Calculations on monoclinic IrRu2V3 (C2/m) with HSE yield a theoretical band gap E_g of 0.00 eV. Calculations on rhombohedral P2STe2 (R-3m) with HSE06+D3(BJ) yield a theoretical band gap E_g of 0.60 eV. Calculations on orthorhombic Cd3SeTe2 (Immm) with MVS yield a theoretical band gap E_g of 0.00 eV. Calculations on tetragonal AlHf4N4 (I4/m) with GGA-PBEsol yield a theoretical band gap E_g of 0.00 eV. Calculations on rhombohedral CaHgO2 (R-3m) with DD-r2SCANH yield a theoretical band gap E_g of 4.79 eV. With HISS, we obtain for orthorhombic MgPb2SSe2 (Cmc21) a theoretical band gap E_g of 1.89 eV. With B1WC, we obtain for orthorhombic Cd2HgS2Te (Imm2) a theoretical band gap E_g of 0.87 eV. Calculations on sphalerite (SZn) (+6.75% shear strain between [110] and [001]) with r²SCAN yield a theoretical band gap E_g of 2.45 eV. Experiment gives unstrained SZn (F-43m) a band gap of 3.7 eV (295 K, optical transmission). Calculations on rhombohedral BeCd3S3Te (R3m) with evGW0@r2SCAN yield a theoretical band gap E_g of 2.23 eV. Calculations on tetragonal BPSi2 (I-42d) (at 12 GPa) with HSE yield a theoretical band gap E_g of 0.86 eV. Calculations on monoclinic CH2ClF (P21) (at 2 GPa) with HSE06+D3 yield a theoretical band gap E_g of 8.05 eV. With MS1, we obtain for tetragonal CoFe2NiPt2 (P4mm) a theoretical band gap E_g of 0.00 eV. Calculations on MgCd4S2Se3 (R3m) with DSH+SOC yield a theoretical band gap E_g of 2.18 eV. With HSE03, we obtain for Ba2AgAs (Fm-3m) (on the lattice of Sr2AgAs) a theoretical band gap E_g of 0.34 eV. With HISS, we obtain for NbTiMo4 (Cmmm) a theoretical band gap E_g of 0.00 eV. With HSE06+D3, we obtain for monoclinic Br2S2Ti (C2/m) a theoretical band gap E_g of 2.01 eV.